First-principles data

r2SCAN predicts that PaUN2 (P4/mmm) has a volume of 15 Å³ per atom.
r2SCAN predicts that CsUTaO6 (Pnma) has a density of 6.83 g/cm³, an energy above competing phases of -13 meV/atom and a cohesive energy of 6.56 eV/atom.
r2SCAN predicts that Nb3B2 (P4/mbm) has a width of the hyperbolic range of photon energy of 0.00 eV, a lightness L* of 78, a least plasma energy over polarisations of 4.25 eV and a plasmonic quality −ε1/ε2 at 633 nm of 0.00.
r²SCAN, from the Fermi surface predicts that Ba3Ni4P4H2 (P4mm) has a mean plasma frequency of 3.93 eV.
r2SCAN predicts that RbTeO3 (R3m) has a formation energy of -1.3 eV per atom.
r2SCAN gives NaZn2ScS4 (P3m1) a density of 3.41 g/cm³, an energy above competing phases of 10 meV/atom and a cohesive energy of 3.97 eV/atom.
r2SCAN predicts that KLaS2 (R-3m) has a computed band gap of 3.0 eV. In experiments on KLaS2 (R-3m), the band gap is 3.82 eV (doped, band edge in photoluminescence excitation).
r2SCAN predicts that Li6Nd(BO3)3 (P21/c) has a formation energy of -2.6 eV per atom.
HSE06 gives LiCuO (I4/mmm) a computed least direct gap of 3.01 eV.
r2SCAN gives RhOsO4 (Cmmm) a density of 9.37 g/cm³, a cohesive energy of 5.27 eV/atom and a states at Fermi level of 0.115 per eV per atom.
PBEsol gives Mg2TlGa (Fm-3m) a formation energy of -0.1 eV per atom.
PBEsol, quasi-harmonic to first order gives Pd3Tl2Se2 (R-3m) a mean linear thermal expansion at 300 K by PBEsol of 20.2 10⁻⁶/K and a mean Grüneisen parameter at 300 K by PBEsol of 1.94.
r²SCAN+rVV10 gives YRh3Si2 (P6/mmm) a magnetic moment of 0.0 μB per atom.
PBEsol gives ScZr (P4/mmm) a density of 5.03 g/cm³ and a states at Fermi level of 1.37 per eV per atom.
r²SCAN, Reuss's bound at 300 K predicts that sulvanite-type Cu3TaS4 (P-43m) has a Reuss bulk modulus at 300 K by r2SCAN of 40.1 GPa.
r2SCAN gives Sn2Sb12P7 (P-3) a computed band gap of 0.0 eV.